ScInN2 (P3m1) by PBEsol => lowest Γ-point phonon frequency excluding acoustic modes (imaginary reported as negative) 121.8 1/cm, orientationally averaged electronic relative permittivity εr,∞ 6.943, mean long-wavelength refractive index 2.635
cubic perovskite RbZnF3 (Pm-3m) by PBEsol => lowest Γ-point phonon frequency excluding acoustic modes (imaginary reported as negative) 116.8 1/cm, orientationally averaged electronic relative permittivity εr,∞ 2.551, mean long-wavelength refractive index 1.597, signed birefringence (nε − nω) 0.000; vs experimental value: refractive index = 1.508 (powder, at 589 nm, grain immersion)
Cd2SnSiO6 (R3) by MACE-MPA-0 (machine-learned potential) => lowest Γ-point phonon frequency excluding acoustic modes (imaginary reported as negative) 101.0 1/cm
Ni3AgCu2Ge2 (Pmm2) by PET-OMat-S (machine-learned potential) => lowest Γ-point phonon frequency excluding acoustic modes (imaginary reported as negative) 73.94 1/cm
tetragonal Pt2Si by SevenNet-0 (machine-learned potential) (remark: doubtful) => lowest Γ-point phonon frequency excluding acoustic modes (imaginary reported as negative) 125.4 1/cm
SrAuAs (P63/mmc), biaxially strained by -3% in the (10-10) plane by PBE (remark: doubtful: the k-mesh, or the interpolation on it, may be too coarse) => lowest Γ-point phonon frequency excluding acoustic modes (imaginary reported as negative) 47.95 1/cm
YSc4N5 (I4/m) by PET-MAD-S 1.6 (machine-learned potential) => lowest Γ-point phonon frequency excluding acoustic modes (imaginary reported as negative) 205.5 1/cm
SnSi3C2Ge2 (Pmm2) by PET-MAD-S 1.6 (machine-learned potential) (remark: doubtful: it relaxed to a cell whose proportions differ from the given one's by over 8%) => lowest Γ-point phonon frequency excluding acoustic modes (imaginary reported as negative) 105.2 1/cm
rock-salt InN (Fm-3m), +1.5% strain along [001], no Poisson relaxation by LDA => lowest Γ-point phonon frequency excluding acoustic modes (imaginary reported as negative) 217.8 1/cm
GaBP2 (P3m1), under biaxial strain of +1.6% in the (0001) plane, other dimensions fixed by PBEsol => lowest Γ-point phonon frequency excluding acoustic modes (imaginary reported as negative) 117.1 1/cm
SnSi5 (P3m1) by PET-OMat-S (machine-learned potential) => lowest Γ-point phonon frequency excluding acoustic modes (imaginary reported as negative) 66.14 1/cm
Ga3LuO6 (Cm) by SevenNet-0 (machine-learned potential) => lowest Γ-point phonon frequency excluding acoustic modes (imaginary reported as negative) 64.96 1/cm